LiBiO2 in C2/c; DFT-r2SCAN; mean atomic volume 16.9 Å³ per atom [experiment: LiBiO2 (Ibam): volume = 14.51 Å³/atom (diffraction)]
Cs3PdBr in Cmcm; DFT-HSE06; theoretical band gap 0.50 eV
Ti3As2Te2 in R-3m; r2SCAN+rVV10; net magnetization 0.00 Bohr magnetons per atom
Cs3SbS4 in Pnma; diffusion Monte Carlo on cohesion (with LDA's fixed nodes); DMC atomization energy per atom 3.24 eV per atom
Ba2ScAlTe4Se in Cmc2_1; r2SCAN+rVV10; crystal density 5.13 g cm⁻³; crystal binding energy relative to isolated atoms 4.36 eV per atom
VCrH2 in C2/m; DFT-r2SCAN; crystal density 5.34 g cm⁻³; energy above the convex hull of competing phases 105 meV per atom; crystal binding energy relative to isolated atoms 3.31 eV per atom; total DOS at the Fermi energy 0.12 per eV per atom
Hf5NiSb3 in P6_3/mcm; DFT-r2SCAN; net magnetization 0.00 Bohr magnetons per atom
Cu2NiSiO5 in C2/m; r2SCAN+U; mean atomic volume 11.2 Å³ per atom
Nb2Se in C2/m; DFT-r2SCAN; net magnetization 0.00 Bohr magnetons per atom
KFe4As4 in Cmmm; r2SCAN+rVV10; crystal density 4.56 g cm⁻³; crystal binding energy relative to isolated atoms 3.81 eV per atom; total DOS at the Fermi energy 0.266 per eV per atom
L10 TiGa; the RPA on formation and cohesion (on PBEsol's orbitals) (remark: from hcp Ti); RPA energy of formation ΔE_f -0.51 eV per atom
Rb2Na3TlO4 in Ibam; DFT-r2SCAN; ΔH_f -1.22 eV per atom
MgBeO2 in Cmc2_1; DFT-HSE06; theoretical min. direct gap 6.78 eV; crystal density 3.20 g cm⁻³; energy above the convex hull of competing phases 123 meV per atom
Tl2WF6 in Fm-3m; the learned potential PET-MAD, at its own relaxed structure and not DFT's; equilibrium volume predicted by a machine-learned interatomic potential 18.73 Å³ per atom; E_f (MLIP energies, MLIP-relaxed geometries) -2.252 eV per atom; MLIP energy above competing phases (MLIP-relaxed structures) 97 meV per atom
KAsO3 in Pbcm; G0W0@r2SCAN; theoretical difference between the direct and fundamental G0W0 band gaps without excitonic effects 0.00 eV
Na6MgS4 in P6_3mc, compare: mixture; DFT-PBE; E_g (PBE) 2.48 eV